{"compound": "tetragonal ZnMgCl4", "space_group": "I-4", "method": "r2SCAN", "formation enthalpy [eV atom⁻¹]": -1.7}
{"compound": "HfN/HfO2 (2.2 nm)/SiO2 (0.7 nm) with 1 C and 2 N in the oxygen plane", "method": "Our DFT code (r²SCAN)", "Vth [V]": -0.186, "log10 of the gate leakage current density [A/cm²]": -3.43, "effective work function [eV]": 4.02}
{"compound": "rhombohedral Na3SiS3F", "space_group": "R3m", "method": "r2SCAN", "mean atomic volume [Å³ per atom]": 20}
{"compound": "trigonal BiPdBaH", "space_group": "P3m1", "system": "(10-11) face, another cut", "method": "r²SCAN+rVV10", "surface energy per unit area [J/m^2]": 0.6}
{"compound": "BaPdH", "space_group": "P21/c", "system": "(011) surface", "method": "r2SCAN", "surface energy per unit area [J/m^2]": 0.6}
{"compound": "GeS2-II", "method": "HSE06", "calculated smallest direct gap [eV]": 3.83}
{"compound": "rhombohedral YKTe2", "space_group": "R-3m", "method": "the study of doping limits (r²SCAN+rVV10, against HSE06's band edges)", "n-type pinning energy below the CBM [eV]": -0.76, "p-type doping limit above the VBM [eV]": -0.35}
{"compound": "monoclinic InPdCl7", "space_group": "C2/m", "system": "(111) face", "method": "r²SCAN+rVV10", "surface energy per unit area [J/m^2]": 0.2}
{"compound": "rhombohedral AlGa6ScO12", "space_group": "R3", "method": "r2SCAN", "magnetic moment per atom [μB per atom]": 0.0}
{"compound": "AlP region 1.1 µm thick with a doping level of 1 × 10¹⁵ cm⁻³", "method": "VASP (PBE)", "voltage at breakdown [V]": 62.2, "impact ionisation threshold for electrons [eV]": 3.20}
{"compound": "KTlSiF6", "space_group": "F-43m", "method": "r2SCAN", "mass density [g cm⁻³]": 4.51, "formation energy with respect to competing phases [meV atom⁻¹]": 7, "crystal binding energy relative to isolated atoms [eV atom⁻¹]": 4.54}
{"compound": "orthorhombic PbSrO3", "space_group": "Pnma", "method": "r²SCAN+rVV10", "mean atomic volume [Å³ per atom]": 15, "measured": "volume = 14.54 Å³/atom (diffraction)"}
{"compound": "Cu/Rh(100) grown at 330 K with a flux of 0.05 ML s⁻¹", "method": "PBE", "terrace diffusion barrier [eV]": 0.592, "step-down diffusion barrier [eV]": 0.484}
{"compound": "hexagonal InNiLa", "space_group": "P-62m", "system": "compare: structure", "method": "PBE", "V_atom (PBE) [Å³ per atom]": 22.73, "PBE formation energy [eV atom⁻¹]": -0.474}
{"compound": "CuGaO2, doped with 10^17.7 cm⁻³ Mg, grown at 625 °C with anion share 1 and copper share 1", "method": "Our DFT code (r²SCAN)", "log10 p (cm^-3)": 18.94, "acceptor energy level [eV]": 0.452, "base-10 logarithm of the compensating charge per cubic centimeter": 12.69, "thermodynamic supersaturation [eV]": -0.875}
{"compound": "tetragonal Cu4SrBaO4", "space_group": "I-4m2", "method": "r2SCAN", "mean atomic volume [Å³ per atom]": 16}